BaFeTe3 (space group P-1) by r²SCAN -> largest atom-resolved magnetic moment 3.14 μB, saturation magnetization 0.00 T, lowest energy among non-FM spin configurations, referenced to FM -91 meV per magnetic atom
BeMnF6 (space group P21/c) by r²SCAN (remark: the magnetic order is undecided) -> largest atom-resolved magnetic moment 2.32 μB, saturation magnetization 0.35 T, lowest energy among non-FM spin configurations, referenced to FM -1 meV per magnetic atom
NbW3O8 (space group Fmmm) by r²SCAN+U (remark: the magnetic order is undecided) -> largest atom-resolved magnetic moment 1.34 μB, saturation magnetization 0.08 T, lowest energy among non-FM spin configurations, referenced to FM -1.3 meV per magnetic atom
Hf5MnSn3 (space group P6_3/mcm) by r²SCAN (remark: the magnetic order is undecided) -> largest atom-resolved magnetic moment 1.47 μB, saturation magnetization 0.00 T, magnitude of the spin polarisation P at the Fermi energy 0.00 %, lowest energy among non-FM spin configurations, referenced to FM -3 meV per magnetic atom
Sr5VSb4 (space group P-6m2) by r²SCAN -> largest atom-resolved magnetic moment 2.98 μB, saturation magnetization 0.00 T, magnitude of the spin polarisation P at the Fermi energy 0.00 %, lowest energy among non-FM spin configurations, referenced to FM -5 meV per magnetic atom
manganese monosilicide (MnSi) (space group Cmcm) by r²SCAN -> largest atom-resolved magnetic moment 2.38 μB, saturation magnetization 0.00 T, magnitude of the spin polarisation P at the Fermi energy 0.00 %, lowest energy among non-FM spin configurations, referenced to FM -74 meV per magnetic atom; vs experimental value: MnSi (P213): saturation magnetisation = 0.188 T (field-induced saturation, low temperature); MnSi (cubic B20, P213): ordered moment = 0.4 μB (for Mn, 0 K)
Cu4O3 (space group I41/amd) by r²SCAN+U+rVV10 -> largest atom-resolved magnetic moment 0.64 μB, saturation magnetization 0.00 T, lowest energy among non-FM spin configurations, referenced to FM -19 meV per magnetic atom; vs experimental value: ordered moment = 0.46 μB (for Cu, on Cu²⁺, the only magnetic site, by neutron diffraction, on a natural single crystal)
HfV2 (space group I4_1/amd) by r²SCAN -> largest atom-resolved magnetic moment 1.07 μB, saturation magnetization 0.00 T, magnitude of the spin polarisation P at the Fermi energy 0.00 %, lowest energy among non-FM spin configurations, referenced to FM -21.1 meV per magnetic atom
BaTaAg (space group P-3m1) by r²SCAN (remark: the magnetic order is undecided) -> largest atom-resolved magnetic moment 0.07 μB, saturation magnetization 0.00 T, magnitude of the spin polarisation P at the Fermi energy 4 %
Bi2NiS5 (space group P-1) by r²SCAN+rVV10 -> largest atom-resolved magnetic moment 1.05 μB, saturation magnetization 0.03 T, magnitude of the spin polarisation P at the Fermi energy 53 %
V3W5Cu2 (space group P4/nmm) by r²SCAN (remark: the magnetic order is undecided) -> largest atom-resolved magnetic moment 0.95 μB, saturation magnetization 0.00 T, magnitude of the spin polarisation P at the Fermi energy 0.00 %, lowest energy among non-FM spin configurations, referenced to FM -2 meV per magnetic atom
HfMoO4 (space group P2/c) by r²SCAN+U -> largest atom-resolved magnetic moment 1.14 μB, saturation magnetization 0.00 T, lowest energy among non-FM spin configurations, referenced to FM -1 meV per magnetic atom
Ca5Fe6O14 (space group R-3) by r²SCAN -> largest atom-resolved magnetic moment 3.54 μB, saturation magnetization 0.00 T, lowest energy among non-FM spin configurations, referenced to FM -175 meV per magnetic atom
Sr2N3H (space group Cc) by HSE06 -> largest atom-resolved magnetic moment 0.28 μB, saturation magnetization 0.00 T
MgVO2 (space group P4/mmm) by r²SCAN+U -> largest atom-resolved magnetic moment 2.18 μB, saturation magnetization 0.00 T, lowest energy among non-FM spin configurations, referenced to FM -220 meV per magnetic atom
CuFeSc2O6 (space group Ibca) by r²SCAN+U -> largest atom-resolved magnetic moment 3.88 μB, saturation magnetization 0.00 T, lowest energy among non-FM spin configurations, referenced to FM -9 meV per magnetic atom